1. Ta3C2Si in P6_3/mmc, (0001) in-plane biaxial strain of -1%: r2SCAN volume 12.7 Å³/atom
2. SnZnSe2, 2D slab: PBEsol (remark: doubtful) ionization energy 5.43 eV
3. Ca3Hf3Al2C2 in P-4m2: RPBE volume 21.1 Å³/atom
4. RuNiGe2 in P2_1/m: LDA volume 13.7 Å³/atom
5. zinc oxide (ZnO) in P4_2/mnm, +3% (001) biaxial strain, out-of-plane dimension fixed: vdW-DF-cx mean electron mass 0.16 m_e; vs measured: unstrained ZnO (hexagonal (C6v), P63mc): electron mass = 0.28 m_e (single crystal)
6. CdI2-type tin diselenide, uniaxial strain ε = -2.25% along [1-100]: LDA lowest optical phonon at the zone centre (negative if imaginary) 126.9 cm⁻¹
7. V2FeO6, 2D slab: PBE density of states within about 0.2 eV of the Fermi level 0.653 states/eV per atom, spin polarisation near the Fermi level -45.32 %, largest spin moment on one atom 3.065 μB
8. Ag3Cu3Al2 in Pmm2: PET-OMat-S (machine-learned potential) volume 14.8 Å³/atom
9. anatase titanium dioxide, (100) in-plane biaxial strain of +1.5%: r2SCAN lattice constant c 9.727 Å, density 3.813 g/cm³, mean distance to the nearest neighbour 1.933 Å, shortest distance from Ti to its first shell of neighbours 1.920 Å, longest distance from Ti to its first shell of neighbours 2.032 Å, strain normal to the (100) plane -1.274 %; vs measured: unstrained TiO2 (anatase, I41/amd): a = 3.785, c = 9.513 Å (powder, diffraction database), density = 3877 kg/m³
10. Mo6Co7 in R-3m, +1.6% biaxial strain in the (0001) plane: PBEsol volume 12.5 Å³/atom; vs measured: unstrained Mo6Co7 (R-3m): volume = 12.90 Å³/atom (diffraction)
11. ZrNiSi2 in Pmc2_1, (100) in-plane biaxial strain of +1%: MACE-MPA-0 (machine-learned potential) energy relative to the unstrained cell 2.509 meV/atom, mean in-plane stress, positive in tension 2.681 GPa
12. WVS2Se2 in P-6m2, -1% uniaxial strain along [1-100]: PBE+D3(BJ) net moment 0.12 μB/atom
13. CaCu2ZrSn2 in R3m: PBE energy of formation -0.40 eV/atom
14. Nb4S3Se3Te2 in P3m1: rev-vdW-DF2 density 5.999 g/cm³, mean distance to the nearest neighbour 2.585 Å, lattice constant a 3.453 Å, lattice constant c 25.74 Å, mean distance from the Nb site to its 6 nearest neighbours 2.611 Å
15. W2Mo2Te5SSe2 in Cm, (100) in-plane biaxial strain of +2.4%: HSE03 theoretical smallest direct gap 0.960 eV
16. tin nitride (Sn3N4) in I-43d: B3LYP theoretical band gap 1.46 eV; vs measured: Sn3N4 (γ, spinel, Fd-3m): band gap = 1.6 eV (direct, approximate)
17. Ba2TiRuO6 in Fm-3m: SevenNet-l3i5 (machine-learned potential) longitudinal speed of sound in a polycrystal 6.454 km/s, transverse speed of sound in a polycrystal 3.601 km/s, elastic Debye temperature 504.6 K
18. Hf3W3Al2C4 in P-3m1: PET-OMat-S (machine-learned potential) elastic constant C44 141.9 GPa
19. platinum disulfide (PtS2) in P-3m1, uniaxial strain ε = -1.6% along [1-100]: PBE+D3(BJ) volume 17.2 Å³/atom; vs measured: unstrained PtS2 (P-3m1): volume = 18.26 Å³/atom (diffraction)
20. InGaAsCl in P3m1: rev-vdW-DF2 volume 27.4 Å³/atom
21. La2Hg in P6_3/mmc: LDA (remark: doubtful: it includes the strain energy of another functional's geometry) energy of formation -0.36 eV/atom
22. BaSr2Ti3O9 in Cmmm: BLYP theoretical smallest direct gap 2.087 eV
23. MgZn3S3Se in R3m, +0.5% uniaxial strain along [1-100]: mBJ theoretical smallest direct gap 3.149 eV
24. InGaN2 in Cm: LDA theoretical smallest direct gap 0.625 eV; vs measured: In0.5Ga0.5N (alloy, wurtzite, P63mc): band gap = 1.75 eV (film, 295 K, optical absorption)
25. LiAuCl2 in Amm2: PBE (remark: doubtful: it includes the strain energy of another functional's geometry) energy of formation -0.78 eV/atom
26. EuGe2-type CaSi2 in P-3m1: PBE density of states within about 0.2 eV of the Fermi level 0.199 states/eV per atom, mean Fermi velocity 6.506 10⁵ m/s
27. TaVO4 in I41md, on the lattice of TaNbO4: PBEsol net moment 0.33 μB/atom
28. Mg3CdO4 in Cm: PBEsol mean distance from the Cd site to its 5 nearest neighbours 2.197 Å
29. Hf2ZrC3 in Cmmm: LAK (remark: doubtful: it includes the strain energy of another functional's geometry) energy relative to the I4/mmm order 0.553 meV/atom
30. Sn2SSe3, 2D slab: MS2 theoretical band gap 1.15 eV
31. RuCo in Pm, (001) in-plane biaxial strain of +1.5%: PBEsol volume 12.2 Å³/atom
32. WMoO6 in P4/nmm, (110) in-plane biaxial strain of -0.5%: PET-MAD-S 1.6 (machine-learned potential) (remark: without LO-TO splitting) top optical phonon 1032 cm-1